Calculated properties

According to PET-OMat-S (machine-learned potential), AgCrZrS4 in P2/m, no. 10 has an average volume per atom of 21 Å³ per atom.
At the GFN1-xTB (tight binding) level, In2GaAlN4 in Cm, no. 8 shows an average volume per atom of 15 Å³ per atom.
According to PBEsol, GaAl2N3 in Cm, no. 8 (+0.75% biaxial strain in the (010) plane) has an average volume per atom of 11 Å³ per atom.
According to PBEsol, silver thioaluminate (AgAlS2) in R3m, no. 160 has an average volume per atom of 18 Å³ per atom. Experimentally, AgAlS2 (P3m1) has a volume of 18.14 Å³/atom (diffraction).
According to optB88-vdW, Mn2STe in P3m1 has an average volume per atom of 20 Å³ per atom.
At the r²SCAN+D3(BJ) level, BiNbTe4 in P21/m, no. 11 shows an average volume per atom of 30 Å³ per atom.
According to PBEsol, SiZr2TiO8 in C2/m, no. 12 has an average volume per atom of 11 Å³ per atom.
According to r2SCAN, half-Heusler TiPtGe in F-43m, no. 216 (+0.5% biaxial strain in the (111) plane) has an average volume per atom of 18 Å³ per atom.
At the r2SCAN level, In3GaPAs3 in Pmm2 shows an average volume per atom of 26 Å³ per atom.
According to MACE-MPA-0 (machine-learned potential), tetragonal perovskite barium metatitanate (+1% uniaxial strain along [001]) has an average volume per atom of 14 Å³ per atom. Experiment gives unstrained BaTiO3 (P4mm) a volume of 12.81 Å³/atom (298 K, diffraction).
According to PBE, Ni4N in Pm-3m (+0.5% biaxial strain in the (110) plane) has an average volume per atom of 10 Å³ per atom.
At the PBE level, Hf2ZrTi2N5 in R-3m, no. 166 (+0.75% uniaxial strain along [0001]) shows an average volume per atom of 11 Å³ per atom.
According to SevenNet-l3i5 (machine-learned potential), Sr2TiMnO6 in P4/mmm, no. 123 (-0.8% biaxial strain in the (001) plane) (remark: not the ground state) has an average volume per atom of 12 Å³ per atom.
According to PBEsol, AlB4N3As2 in Cm has an average volume per atom of 10 Å³ per atom.
At the PBE level, NiAs-type chromium monoantimonide shows an average volume per atom of 20 Å³ per atom. When it is measured, the volume is 19.88 Å³/atom (diffraction).
According to PBEsol, IrAl5 in R-3c, no. 167 (-1.6% biaxial strain in the (0001) plane) has an average volume per atom of 15 Å³ per atom.